First-principles data

At the r²SCAN level, Al2 O5 Si1 in C2/m, no. 12 shows a calculated energy band gap of 6.14 eV. In the lab, Al2 O5 Si1 (Pnma) shows a band gap of 9.1 eV (single crystal, XPS valence edge plus core-level electron energy loss onset).

According to r²SCAN, Be4SiC3 in I-4m2 has a ΔE_f of -0.16 eV per atom.